First-principles data

CaLaPd10 [Pmmm]
functional: DFT (r2SCAN)
lightness in the CIE L*a*b* color space: 82
a* (CIELAB colour): -1
CIELAB yellow-blue coordinate b*: 5
chroma C*: 5

MgPtO3 [Cmcm]
functional: r2SCAN shifted to the HSE06 gap
long-wavelength refractive index: 2.42
high-frequency dielectric constant: 5.85
index of refraction at 589 nm: 2.53
optical birefringence (λ → ∞): 0.173
birefringence at a wavelength of 589 nm: 0.190
Abbe number V_d: 17

Hg3HfSe2Cl6 [P-3m1]
functional: r2SCAN+rVV10 shifted to the HSE06 gap
refractive index for 589 nm light polarised normal to the c axis: 2.23
real part of the refractive index for E ∥ c at 589 nm: 2.13

MoSeBr [F-43m]
functional: DFT (r2SCAN)
average volume per atom: 22.4 Å³/atom

Ce4CO3 [R-3m]
functional: DFT (r2SCAN)
shortest Ce–O distance: 2.48 Å
shortest Ce–C distance: 2.54 Å

Pu2F5 [C2/c]
functional: DFT (r2SCAN)
enthalpy of formation: -3.96 eV atom⁻¹

Ta4NbCr [P4/mmm]
functional: DFT (r2SCAN)
lightness in the CIE L*a*b* color space: 77
a* (CIELAB colour): -1
CIELAB yellow-blue coordinate b*: 0.00
chroma C*: 1

Th2Ga2Te [R-3m]
functional: r2SCAN+rVV10
absorptive part of the interband relative permittivity at 0.5 eV: 42
absorptive part of the interband relative permittivity at 0.75 eV: 21
absorptive part of the interband relative permittivity at 1 eV: 20
absorptive part of the interband relative permittivity at 1.25 eV: 26
absorptive part of the interband relative permittivity at 1.5 eV: 25
absorptive part of the interband relative permittivity at 2 eV: 14

C13H10BrN5O8 [P1]
functional: r2SCAN+rVV10
average volume per atom: 10.4 Å³/atom
experimental value: volume = 11.13 Å³/atom (173 K, diffraction)

Ac(NO3)(OH)2 [P2_1]
functional: r2SCAN+rVV10
in-plane electron mass: 5.7 m_e
electron density-of-states effective mass: 16 m_e
conduction band effective density of states N_c at room temperature: 1.6e+21 per cm³
gap to the next-higher conduction band: 0.00 eV
effective mass (holes): 3.5 m_e
intralayer hole effective mass: 2.3 m_e

SrCa6Mg2 [C2/m]
functional: DFT (r2SCAN)
elastic stiffness constant C44: 16.0 GPa
elastic stiffness constant C55: 11.2 GPa
elastic stiffness constant C66: 16.1 GPa
elastic stiffness constant C15: -7.8 GPa
elastic stiffness constant C25: -0.4 GPa
elastic stiffness constant C35: 7.7 GPa

CsBaAs [Pnma]
functional: r2SCAN with spin–orbit coupling
energy separation of the spin-split valence bands: 0.00 meV
spin-splitting coefficient α_VB: 0.00 eV Å
spin splitting of the conduction band: 0.00 meV
linear spin-splitting coefficient of the conduction band: 0.00 eV Å